Simulation summary

NaFeSb2O6 (space group R3, No. 146), lattice parameters set to NaFeBi2O6 values | DFT-PBEsol | net moment: 0.5 μB per atom
Mg4SnSiO8 (space group P3m1, No. 156), [1-100] axis strained by +2%, remaining dimensions unchanged | DFT-r2SCAN | mean distance to the nearest neighbour: 1.862 Å | shortest distance from O to its first shell of neighbours: 1.648 Å | longest distance from O to its first shell of neighbours: 2.151 Å
IrCuZnGa (space group I-4m2, No. 119), -1.2% equibiaxial strain in (001) | TASK | density of states within about 0.2 eV of the Fermi level: 0.268 states/eV per atom | mean Fermi velocity: 8.068 10⁵ m/s
RbGeBi (space group P63mc, No. 186) | DFT-PBEsol | energy of formation: -0.2 eV per atom
PtCuF4 (space group Immm, No. 71), uniaxial strain ∥ [100]: +3% | r2SCAN+D3(BJ) | density of states within about 0.2 eV of the Fermi level: 0.267 states/eV per atom | spin polarisation near the Fermi level: -79.15 % | largest spin moment on one atom: 0.593 μB
Ca8Bi3AsO2 (space group Amm2, No. 38) | DFT-r2SCAN | volume: 26 Å³ per atom
C5H5BO4 (space group P21/c) | rVV10 | volume: 10 Å³ per atom [expt.: volume 9.85 Å³/atom (100 K, diffraction)]
V2SnPt2Se10 (space group Cm) | rVV10 | lattice constant a: 22.57 Å | lattice constant b: 3.733 Å | lattice constant c: 8.550 Å | density: 6.806 g/cm³ | mean distance to the nearest neighbour: 2.549 Å | β of the conventional cell: 108.5 °
CaAg6Sn2 (space group P4/mmm, No. 123), lattice parameters set to SrAg6Sn2 values | DFT-HSE06 | theoretical band gap: 0.0 eV
CoPtNi2Si5 (space group Imm2, No. 44), +3% equibiaxial strain in (001) | PET-OMat-S (machine-learned potential) | energy relative to the unstrained cell: 8.319 meV/atom | mean in-plane stress, positive in tension: 3.300 GPa
BaHTeI (space group P63mc, No. 186) | MS-B86bl | volume: 42 Å³ per atom
ZrNiPdSi2 (space group I-4m2, No. 119) | DFT-PBEsol | energy of formation: -0.9 eV per atom